Within MACE-MPA-0 (machine-learned potential), Pd2Ni2SiGe3 (space group Pm) (+1.2% biaxial strain in the (001) plane) is found to have a volume per atom of 14.8 Å3/atom.
Within PET-OMAD-S (machine-learned potential), CaCu5-type Cu5Sr (biaxially strained by -2% in the (0001) plane) is found to have a volume per atom of 14.9 Å3/atom. Measurements on unstrained Cu5Sr (P6/mmm) find a volume of 16.21 Å³/atom (diffraction).
Mg2Cd2S3Se (space group Cmmm) (+1% biaxial strain in the (010) plane) was studied in PET-OMAD-S (machine-learned potential), where its volume per atom equals 19.6 Å3/atom.
ordered Cd0.75Zn0.25Te (space group Cm, No. 8) (biaxially strained by -3% in the (001) plane) was studied in DFT (LDA), where its volume per atom equals 31.2 Å3/atom.
Within DFT (LDA), CaGe2 (space group Cmmm) is found to have a volume per atom of 22.0 Å3/atom.
Within GFN1-xTB (tight binding), ordered Sn0.5Ge0.25Si0.25 (space group Pmm2, No. 25) (biaxially strained by +0.5% in the (001) plane) is found to have a volume per atom of 27.7 Å3/atom.
Within r2SCAN+rVV10, CGeOSn (space group P3m1, No. 156) is found to have a volume per atom of 15.2 Å3/atom.
Within rev-vdW-DF2, WTiSe4 (space group P-6m2) is found to have a volume per atom of 21.2 Å3/atom.